Computed values

Calculations on TiW2B4 (Immm) with r²SCAN yield a volume of 9.6 Å³ per atom. With r²SCAN, we obtain for HfO2: monoclinic HfO2 with 1 O and 1 H added, in charge state +1, structure fcb99f an energy from the start of 0.02 eV. Calculations on YAsO3 (P2_1/c) with HSE06 yield a calculated least direct gap of 3.94 eV. Calculations on Li4MoO5 (P-1) with r²SCAN yield an electronic permittivity by r2SCAN of 3.98. With our DFT code (r²SCAN), we obtain for CuGaSe2, doped with 10^18.5 cm⁻³ Na, grown at 600 °C with anion share 0.7 and copper share 0.6 a log10 of the solubility per cm³ of 18.76 and a supersaturation of -0.0453 eV. With r²SCAN, we obtain for Zr2Nb3Si3 (P63/mcm) a volume of 17.4 Å³ per atom. With r²SCAN, we obtain for wurtzite silicon carbide a volume of 10.3 Å³ per atom. In experiments on it, the volume is 10.34 Å³/atom (diffraction). With VASP (PBEsol with hybrid band edges), we obtain for SnS with 50% SnSe, doped with 10^18.6 cm⁻³ Tl, grown at 300 °C with anion share 1 a log10 of the holes per cm³ of 18.62, an acceptor level of 0.00151 eV, a log10 of the solubility per cm³ of 19.99 and a supersaturation of -0.352 eV.